Calculated properties

At the PBE level, a neutral N vacancy (site 3 of 3) in Hf4ZrN5 in R-3m (30-atom cell) shows a density of states within about 0.4 eV of the Fermi level of 0.324 states/eV per atom.
According to HSE06, the (0001) surface of SnO2 in P3221 (6.3 Å film) has an electron affinity of 6.07 eV. As measured, SnO2 (P42/mnm) has an electron affinity of 4.9 eV.
At the PBE+D3(BJ) level, an isolated sheet of ZrHf₃SSe₇ in Cm, monoclinic (thickness 1 layer) shows an energy of formation of -1.27 eV/atom.
At the PBE level, the (10-10) surface of SnGe in P63/mmc (10.7 Å film) shows a mean distance to the nearest neighbour of 2.878 Å, a distance between the film's outermost nuclei of 9.422 Å and a shortest distance between two atoms of 2.857 Å.
At the PBEsol level, L12 Ru₃Nb in Pm3̄m, cubic shows a density of states within about 0.2 eV of the Fermi level of 1.147 states/eV per atom and a mean Fermi velocity of 4.756 10⁵ m/s.
According to MACE-MPA-0 (machine-learned potential), SnGeSi₂O₈ in Cmm2, orthorhombic has a shear modulus (Hill average) of 144.2 GPa, a Young's modulus (Hill average) of 357.6 GPa and a Poisson's ratio (Hill average) of 0.240.
According to r2SCAN, C substituting for N in Ti3N2 in R-3c (25% C) has a lattice constant a of 5.209 Å, a lattice constant c of 14.53 Å, a mean distance from the doped site to its 6 nearest neighbours of 2.121 Å and a change in volume per atom of 1.742 %.
According to LDA, Zn replacing Ga in GaZr₂ in I4/mcm, tetragonal (substitution level 1/8) has a density of states within about 0.4 eV of the Fermi level of 1.019 states/eV per atom.
According to revPBE, GaP (gallium phosphide) (remark: doubtful: it includes the strain energy of another functional's geometry) has an energy of formation of -0.39 eV/atom. In the lab, it shows a formation enthalpy of -24 kcal/mol, or -0.52 eV/atom (298 K).
According to PET-MAD-S 1.6 (machine-learned potential), the (110) surface of rock-salt SnTe in Fm-3m (13.6 Å film) has a surface energy of 0.24 J/m2.
According to r2SCAN, Ti replacing Nb in NbTaLi₂O₆ in R3, rhombohedral (substitution level 1/4) has a net spin moment of the cell of 1 μB and a largest spin moment on one atom of 0.120 μB.
At the rev-vdW-DF2 level, a neutral missing Sb atom (site 3 of 3) in Bi₃Sb₃Se₄S₂ in P3m1, trigonal (36-atom supercell, referenced to the pure elements) shows a defect formation energy of 1.06 eV.
At the PBE+D3(BJ) level, P replacing Te (next to 3 Sb) in BiSb₃S₃Te₃ in R3m, rhombohedral (with 8.33% phosphorus) shows a calculated widest gap near the Fermi level of 0.239 eV and a calculated gap between filled and empty levels of 0.000 eV.
At the PBE level, SnSi2Ge3 in Cm shows a lattice constant a of 7.097 Å, a lattice constant b of 12.35 Å and a lattice constant c of 7.095 Å.
At the rev-vdW-DF2 level, TaHfSe₄ in P3̄m1, trigonal shows a density of states within about 0.4 eV of the Fermi level of 0.351 states/eV per atom.
According to PET-OMat-S (machine-learned potential), a neutral Al vacancy (site 5 of 5) in WMoAl10 in P312 (36-atom cell, from the pure elements) has a defect formation energy of 1.55 eV.
According to PBEsol+D3(BJ), a sheet of CdCl2 in P-4m2 (1 layer) has an ionization energy of 7.69 eV.
At the PET-OMat-S (machine-learned potential) level, Al₅Cu₄Ag in Cm, monoclinic shows a bulk modulus of 102 GPa.
At the PBEsol level, the (001) surface of ZnMg₂O₃ in C2/m, monoclinic (17.0 Å thick) shows an ionization energy of 5.59 eV.
At the r2SCAN+rVV10 level, a thin film exposing the (112̄0) face of FeCo (thickness of about 9 Å, with substitution of the outermost Fe by Mn) (remark: doubtful: the cells may differ in a second way, such as a distortion that only some of them made, so their differences needn't come from the stated change) shows a net moment of 2.57 μB/atom.
At the PBEsol level, a neutral missing Zr atom in HfZrO₄ (HZO) in P4̄m2, tetragonal (24 atoms per supercell) shows a mean outward shift of the defect site's first shell of neighbours of 0.057 Å and a largest shift of a host atom of 0.283 Å.
According to HSE06@PBE, the (100) surface of AlGa₄As₅ in Imm2, orthorhombic (4.0 Å thick) has an electron affinity of 3.38 eV.
According to r2SCAN, a sheet of α-GeSe in Pnma (1 layer) has an ionization energy of 4.58 eV. Measurements on GeSe (orthorhombic (GeS-type, Pnma)) find an ionisation energy of 5.47 eV (photoemission).
According to PET-OMat-S (machine-learned potential), the (100) surface of NiTiSi₂ in Pmn2₁, orthorhombic (9.5 Å thick) has a surface energy of 1.39 J/m2.